Simulation summary

According to r2SCANh, Li2O (space group Pn-3m) has a computed VBM–CBM gap of 4.1 eV. When Li2O (Fm-3m) is measured, the band gap is 8.0 eV.